InGa3As2Sb2 (Pm) by r2SCAN → lattice parameter a 6.969 angstrom, cell length b 4.246 angstrom, unit-cell edge length c 7.340 angstrom, density 5.485 g cm⁻³, average nearest-neighbor distance ⟨d_NN⟩ 2.533 angstrom, cell angle beta (conventional cell) 90.12 degrees
SbNTe (#14), +2% biaxial strain in the (001) plane by rVV10 → lattice parameter a 8.936 angstrom, cell length b 4.889 angstrom, unit-cell edge length c 9.836 angstrom, density 4.115 g cm⁻³, average nearest-neighbor distance ⟨d_NN⟩ 2.241 angstrom, minimum first-shell coordination distance d_min of Te 2.808 angstrom
vanadium monosulfide (#62), -1% biaxial strain in the (001) plane by PBEsol → lattice parameter a 5.713 angstrom, cell length b 3.118 angstrom, unit-cell edge length c 5.767 angstrom, density 5.366 g cm⁻³, average nearest-neighbor distance ⟨d_NN⟩ 2.298 angstrom, minimum first-shell coordination distance d_min of S 2.298 angstrom [experimental value: VS (Pnma): a = 5.854, b = 3.31, c = 5.825 Å (diffraction, on the paper's own axes); unstrained VS (phase not stated): density 4.89 g/cm³ (specific gravity)]
HgZn3SeTe3 (#156) by r2SCAN → lattice parameter a 4.311 angstrom, unit-cell edge length c 14.27 angstrom, density 6.207 g cm⁻³, average nearest-neighbor distance ⟨d_NN⟩ 2.607 angstrom
PdPt2Bi2 (#166) by r2SCAN → lattice parameter a 4.199 angstrom, unit-cell edge length c 21.00 angstrom, density 14.21 g cm⁻³, average nearest-neighbor distance ⟨d_NN⟩ 2.758 angstrom, minimum first-shell coordination distance d_min of Bi 2.737 angstrom, longest center-to-vertex distance in the Bi coordination polyhedron 2.888 angstrom
SnGeSi4 (#8) by HSE06 → lattice parameter a 13.24 angstrom, cell length b 3.996 angstrom, unit-cell edge length c 5.670 angstrom, density 3.719 g cm⁻³, average nearest-neighbor distance ⟨d_NN⟩ 2.395 angstrom, average distance between Sn and its 4 nearest neighbours 2.585 angstrom
MoPt3 (#59), +0.8% biaxial strain in the (100) plane by r2SCAN → lattice parameter a 4.538 angstrom, cell length b 5.525 angstrom, unit-cell edge length c 4.894 angstrom, density 18.44 g cm⁻³, average nearest-neighbor distance ⟨d_NN⟩ 2.734 angstrom, minimum first-shell coordination distance d_min of Pt 2.724 angstrom
In4GaAsSb4 (#44), -2.4% biaxial strain in the (001) plane by r2SCAN → lattice parameter a 4.407 angstrom, cell length b 4.407 angstrom, unit-cell edge length c 32.68 angstrom, density 5.707 g cm⁻³, average nearest-neighbor distance ⟨d_NN⟩ 2.717 angstrom, minimum first-shell coordination distance d_min of Sb 2.666 angstrom
roquesite (copper indium sulfide) by r2SCAN → lattice parameter a 5.521 angstrom, unit-cell edge length c 11.13 angstrom, density 4.747 g cm⁻³, average nearest-neighbor distance ⟨d_NN⟩ 2.356 angstrom, minimum first-shell coordination distance d_min of Cu 2.311 angstrom, longest center-to-vertex distance in the Cu coordination polyhedron 2.311 angstrom [experimental value: a = 5.523, c = 11.133 Å (diffraction), density 4.75 g/cm³ (chalcopyrite)]
ordered AlP0.75As0.25 (#38), -3% biaxial strain in the (010) plane by r2SCAN → lattice parameter a 3.789 angstrom, cell length b 7.969 angstrom, unit-cell edge length c 10.71 angstrom, density 2.832 g cm⁻³, average nearest-neighbor distance ⟨d_NN⟩ 2.343 angstrom, minimum first-shell coordination distance d_min of Al 2.332 angstrom
Ba2Sc2P2O (#139) by PBEsol → lattice parameter a 4.199 angstrom, unit-cell edge length c 20.92 angstrom, density 3.985 g cm⁻³, average nearest-neighbor distance ⟨d_NN⟩ 2.582 angstrom
ordered In0.5Al0.5N (#156), +0.5% uniaxial strain along [0001] by PBEsol → lattice parameter a 3.303 angstrom, unit-cell edge length c 5.476 angstrom, density 5.450 g cm⁻³, average nearest-neighbor distance ⟨d_NN⟩ 1.956 angstrom, minimum first-shell coordination distance d_min of Al 1.870 angstrom, longest center-to-vertex distance in the Al coordination polyhedron 1.985 angstrom
GaAl4AsSb4 (#160) by PBEsol → lattice parameter a 4.291 angstrom, unit-cell edge length c 52.48 angstrom, density 4.403 g cm⁻³, average nearest-neighbor distance ⟨d_NN⟩ 2.600 angstrom, minimum first-shell coordination distance d_min of Al 2.459 angstrom, longest center-to-vertex distance in the Al coordination polyhedron 2.664 angstrom
MoTe2 (P-6m2) by r²SCAN+rVV10 → lattice parameter a 3.537 angstrom, unit-cell edge length c 7.830 angstrom, density 6.873 g cm⁻³, average nearest-neighbor distance ⟨d_NN⟩ 2.720 angstrom, average distance between Mo and its 6 nearest neighbours 2.720 angstrom [experimental value: MoTe2 (2H (α), P63/mmc): density 7.8 g/cm³]
B20 NiSi (P213), -1.2% uniaxial strain along [111] by r2SCAN → lattice parameter a 4.459 angstrom, density 6.500 g cm⁻³, average nearest-neighbor distance ⟨d_NN⟩ 2.332 angstrom, minimum first-shell coordination distance d_min of Si 2.317 angstrom, longest center-to-vertex distance in the Si coordination polyhedron 2.422 angstrom, average lateral strain 0.414 % [experimental value: unstrained NiSi (Pnma): density 5.92 g/cm³]
α-zirconium by r2SCAN → lattice parameter a 3.247 angstrom, unit-cell edge length c 5.152 angstrom, density 6.442 g cm⁻³, average nearest-neighbor distance ⟨d_NN⟩ 3.186 angstrom, average distance between Zr and its 12 nearest neighbours 3.216 angstrom [experimental value: a = 3.231, c = 5.148 Å (α, hcp, 298 K), density 6.51 g/cm³]
zinc chloride (#122) by PBEsol (remark: doubtful) → lattice parameter a 5.592 angstrom, unit-cell edge length c 9.949 angstrom [experimental value: a = 5.4, c = 10.35 Å (X-ray diffraction)]
Ga2SSe2 (#44), +1% biaxial strain in the (001) plane by r2SCAN → lattice parameter a 3.872 angstrom, cell length b 11.51 angstrom, unit-cell edge length c 5.503 angstrom, density 4.462 g cm⁻³, average nearest-neighbor distance ⟨d_NN⟩ 2.307 angstrom, minimum first-shell coordination distance d_min of S 2.216 angstrom
TiNiCo4 (#216) by r2SCAN (remark: doubtful) → lattice parameter a 6.566 angstrom, density 8.031 g cm⁻³, average nearest-neighbor distance ⟨d_NN⟩ 2.453 angstrom
B2 PdCu (Pm-3m), at 16 GPa by r2SCAN → lattice parameter a 2.906 angstrom, density 11.51 g cm⁻³, average nearest-neighbor distance ⟨d_NN⟩ 2.516 angstrom, minimum first-shell coordination distance d_min of Cu 2.516 angstrom, longest center-to-vertex distance in the Cu coordination polyhedron 2.516 angstrom, volumetric change -7.300 % [experimental value: PdCu (Pm-3m) at ambient pressure: a = 2.988 Å]
In6SbAs5 (#8) by r2SCAN → lattice parameter a 7.570 angstrom, cell length b 13.12 angstrom, unit-cell edge length c 7.679 angstrom, density 5.465 g cm⁻³, average nearest-neighbor distance ⟨d_NN⟩ 2.588 angstrom, cell angle beta (conventional cell) 109.1 degrees
silicon (#11) by r2SCAN → lattice parameter a 6.133 angstrom, cell length b 3.846 angstrom, unit-cell edge length c 9.088 angstrom, density 2.252 g cm⁻³, average nearest-neighbor distance ⟨d_NN⟩ 2.334 angstrom, cell angle beta (conventional cell) 105.0 degrees [experimental value: Si (α): density 2.33 g/cm³ (298 K)]
Zn2Cd3Se2Te3 (Imm2), at 2 GPa by r2SCAN → lattice parameter a 4.314 angstrom, cell length b 4.337 angstrom, unit-cell edge length c 30.79 angstrom, density 5.814 g cm⁻³, average nearest-neighbor distance ⟨d_NN⟩ 2.615 angstrom, average distance from the Zn site to its 4 nearest neighbors 2.588 angstrom
CsNaPH (#156), at 1 GPa by r2SCAN → lattice parameter a 5.043 angstrom, unit-cell edge length c 4.729 angstrom, density 2.996 g cm⁻³, average nearest-neighbor distance ⟨d_NN⟩ 2.212 angstrom, minimum first-shell coordination distance d_min of H 1.438 angstrom, longest center-to-vertex distance in the H coordination polyhedron 1.438 angstrom
In4AsPBi2 (#82), +0.75% biaxial strain in the (001) plane by r2SCAN → lattice parameter a 6.439 angstrom, unit-cell edge length c 12.53 angstrom, density 6.284 g cm⁻³, average nearest-neighbor distance ⟨d_NN⟩ 2.682 angstrom, minimum first-shell coordination distance d_min of P 2.594 angstrom, longest center-to-vertex distance in the P coordination polyhedron 2.594 angstrom
ordered Ge0.5Si0.5C (#160) by r2SCAN → lattice parameter a 3.153 angstrom, unit-cell edge length c 16.17 angstrom, density 4.463 g cm⁻³, average nearest-neighbor distance ⟨d_NN⟩ 1.774 angstrom, minimum first-shell coordination distance d_min of Si 1.928 angstrom, longest center-to-vertex distance in the Si coordination polyhedron 1.928 angstrom
ordered Ba0.8Sr0.2Te (#166), +1.2% uniaxial strain along [0001] by HSE06 → lattice parameter a 4.913 angstrom, unit-cell edge length c 61.14 angstrom, density 4.970 g cm⁻³, average nearest-neighbor distance ⟨d_NN⟩ 3.482 angstrom, minimum first-shell coordination distance d_min of Ba 3.515 angstrom, longest center-to-vertex distance in the Ba coordination polyhedron 3.516 angstrom
ordered In0.2Ga0.8Sb (#119) by r2SCAN → lattice parameter a 4.394 angstrom, unit-cell edge length c 31.14 angstrom, density 5.538 g cm⁻³, average nearest-neighbor distance ⟨d_NN⟩ 2.679 angstrom
1T-vanadium disulfide (#164) by r²SCAN+D3(BJ) → lattice parameter a 3.247 angstrom, unit-cell edge length c 5.704 angstrom, density 3.669 g cm⁻³, average nearest-neighbor distance ⟨d_NN⟩ 2.352 angstrom, minimum first-shell coordination distance d_min of V 2.352 angstrom, longest center-to-vertex distance in the V coordination polyhedron 2.352 angstrom [experimental value: a = 3.29, c = 5.66 Å (octahedral, metal-rich sample)]
Au3Cu2 (#12) by r2SCAN → lattice parameter a 8.457 angstrom, cell length b 4.017 angstrom, unit-cell edge length c 5.902 angstrom, density 15.64 g cm⁻³, average nearest-neighbor distance ⟨d_NN⟩ 2.675 angstrom, cell angle beta (conventional cell) 130.5 degrees
silicon diselenide (#122), +2.4% biaxial strain in the (001) plane by r2SCAN → lattice parameter a 6.028 angstrom, unit-cell edge length c 8.921 angstrom, density 3.812 g cm⁻³, average nearest-neighbor distance ⟨d_NN⟩ 2.291 angstrom, minimum first-shell coordination distance d_min of Se 2.291 angstrom, longest center-to-vertex distance in the Se coordination polyhedron 2.291 angstrom [experimental value: unstrained SiSe2 (Ibam): density 3.65 g/cm³]
scheelite-type barium tungstate by r2SCAN → lattice parameter a 5.653 angstrom, unit-cell edge length c 12.66 angstrom, density 6.324 g cm⁻³, average nearest-neighbor distance ⟨d_NN⟩ 1.952 angstrom, average distance between Ba and its 8 nearest neighbours 2.764 angstrom [experimental value: a = 5.63, c = 12.73 Å (H0_4 type), density 6.35 g/cm³ (tetragonal)]